{"compound": "GeC", "system": "two-dimensional structure, two monolayers stacked with a 180° twist, carbon above germanium", "method": "rev-vdW-DF2", "lattice parameter along the a axis [Å]": 3.232, "mean nearest-neighbour distance [Å]": 1.866, "thickness between the outermost atoms [Å]": 3.552, "distance between the centres of the two layers [Å]": 3.545}
{"compound": "hexagonal HCdOCl", "space_group": "P63mc", "measured": "formation enthalpy -498 kJ/mol (powder, 298 K, observed value from the National Bureau of Standards thermochemical tables)", "method": "PBE", "remark": "doubtful: it includes the strain energy of another functional's geometry", "formation energy [eV/atom]": -1.1}
{"compound": "tetragonal SnPbSSe", "space_group": "P4/mmm", "method": "PET-OMat-S (machine-learned potential)", "formation energy [eV/atom]": -0.5}
{"compound": "hexagonal ScLaO3", "space_group": "P63/mmc", "method": "PW91", "average electron effective mass [m0]": 1.02}
{"compound": "NbS2", "system": "two-dimensional structure, 2L, θ = 0°, S-over-hollow registry", "method": "PBE+D3(BJ)", "lattice parameter along the a axis [Å]": 3.304, "mean nearest-neighbour distance [Å]": 2.467, "thickness between the outermost atoms [Å]": 9.064, "distance between the centres of the two layers [Å]": 5.928}
{"compound": "tetragonal TiBaO3", "space_group": "P4mm", "measured": "band gap 3.4 eV (bulk)", "method": "GW (G0W0 from PBE)", "remark": "doubtful: the step to a band edge, which was taken from another method's bands, may not hold here", "theoretical E_gap [eV]": 3.3}
{"compound": "Cu2AgIn", "space_group": "P4/mmm", "method": "PBE+D4", "density of states N(E) averaged over approximately E_F ± 0.4 eV [states/eV per atom]": 0.269}
{"compound": "TlLuPI", "system": "two-dimensional structure, two monolayers stacked with a 180° twist, thallium above lutetium", "method": "LDA", "theoretical smallest valence-to-conduction band gap at the same k-point [eV]": 1.849}
{"compound": "ZnSnTe2", "system": "two-dimensional structure, 2L, θ = 0°, Te-over-hollow registry", "method": "HSEsol", "theoretical E_gap [eV]": 0.8}
{"compound": "monoclinic PtSnS2SeTe", "space_group": "Pm", "system": "superlattice, 1/1 stacking", "method": "PBEsol", "theoretical density [g/cc]": 7.175, "mean nearest-neighbour distance [Å]": 2.499, "lattice parameter along the a axis [Å]": 5.475, "length of lattice vector b [Å]": 3.800, "lattice parameter c [Å]": 6.502, "conventional-cell β [°]": 90.21}
{"compound": "B3 AlSb", "measured": "hole mass 0.4 m_e", "method": "mBJ", "directional harmonic mean hole mass ⟨1/m_h*⟩⁻¹ [m0]": 0.221}
{"compound": "PtSeTe", "system": "two-dimensional structure, two monolayers stacked with a 180° twist, tellurium above selenium", "method": "SCAN", "theoretical smallest valence-to-conduction band gap at the same k-point [eV]": 0.749}
{"compound": "hexagonal SnCu4Mg2Si", "space_group": "P-6m2", "system": "superlattice, 1/1 stacking", "method": "PBE", "cell volume per atom [Å^3/atom]": 16}
{"compound": "wurtzite AlAs", "space_group": "P63mc", "measured": "AlAs (F-43m): volume 22.67 Å³/atom (diffraction)", "method": "PET-OMat-S (machine-learned potential)", "cell volume per atom [Å^3/atom]": 24}
{"compound": "AlAg", "space_group": "Pmma", "system": "3 + 3 superlattice", "measured": "AlAg (R-3m): volume 17.18 Å³/atom (diffraction)", "method": "EAM (force field)", "cell volume per atom [Å^3/atom]": 17}
{"compound": "trigonal AgCuTa2S4", "space_group": "P3m1", "system": "superlattice, 1/1 stacking", "method": "PBE", "cell volume per atom [Å^3/atom]": 17}
{"compound": "MoSe2", "system": "two-dimensional structure, 180°-twisted bilayer, Se-on-Se stacking", "method": "GLLB-SC", "theoretical E_gap [eV]": 2.1}
{"compound": "BiSbSe3", "system": "two-dimensional structure", "method": "r2SCAN+D3(BJ)", "lattice parameter along the a axis [Å]": 4.070, "mean nearest-neighbour distance [Å]": 2.854, "thickness between the outermost atoms [Å]": 6.943}
{"compound": "Bi2Se2Te", "system": "two-dimensional structure", "method": "PBE+D3(BJ)", "electron affinity [eV]": 4.7}
{"compound": "BiSbSeTe2", "system": "two-dimensional structure, bilayer, parallel stacking, Te over Te", "method": "r2SCAN+rVV10", "remark": "doubtful", "electron affinity [eV]": 4.3}
{"compound": "PtSSe", "system": "two-dimensional structure, two monolayers stacked with a 180° twist, selenium above sulfur", "method": "PBE+D3(BJ)", "lattice parameter along the a axis [Å]": 3.619, "mean nearest-neighbour distance [Å]": 2.444, "thickness between the outermost atoms [Å]": 8.703, "distance between the centres of the two layers [Å]": 6.123}
{"compound": "monoclinic PdCl2", "space_group": "C2/c", "method": "GW (G0W0 from PBE)", "theoretical E_gap [eV]": 2.1}
{"compound": "tetragonal SnCsBrCl2", "space_group": "P4/mmm", "measured": "SnCsBrCl2 (alloy, Pm-3m): band gap 2.42 eV (diffuse reflectance)", "method": "LAK", "theoretical E_gap [eV]": 0.7}
{"compound": "Cu2InGaO4", "space_group": "P-3m1", "system": "1 + 1 superlattice", "method": "PBE", "average electron effective mass [m0]": 0.45}
{"compound": "rhombohedral GaInAl2P2As2", "space_group": "R3m", "system": "superlattice, 1/1 stacking", "method": "SevenNet-l3i5 (machine-learned potential)", "cell volume per atom [Å^3/atom]": 24}
{"compound": "rhombohedral K2SeBr3Cl3", "space_group": "R-3m", "system": "superlattice, 2/2 stacking", "method": "SCAN", "remark": "doubtful", "directional harmonic mean hole mass ⟨1/m_h*⟩⁻¹ [m0]": 1.452}
{"compound": "orthorhombic Bi4Sn4AuPd", "space_group": "P2221", "system": "superlattice, 2/2 stacking", "method": "PBE", "remark": "doubtful: it includes the strain energy of another functional's geometry", "formation energy [eV/atom]": -0.1}
{"compound": "orthorhombic ZnCd2Pd", "space_group": "Pmm2", "method": "PET-MAD-S 1.6 (machine-learned potential)", "formation energy [eV/atom]": -0.2}
{"compound": "BiSbTe3", "system": "sheet, two layers, parallel, Te over Te", "method": "PBE+D3(BJ)", "interlayer binding energy of the bilayer [J/m^2]": 0.236}
{"compound": "orthorhombic Sn2NiCoCu4", "space_group": "Amm2", "system": "superlattice, 1/1 stacking", "method": "LDA", "cell volume per atom [Å^3/atom]": 13}
{"compound": "NbSe2", "system": "two-dimensional structure, bilayer, one layer rotated by 180°, Se at the hollow site", "method": "PBE", "density of states N(E) averaged over approximately E_F ± 0.2 eV [states/eV per atom]": 0.862}
{"compound": "CoCl2", "system": "two-dimensional structure", "method": "PBEsol", "electron affinity [eV]": 5.7}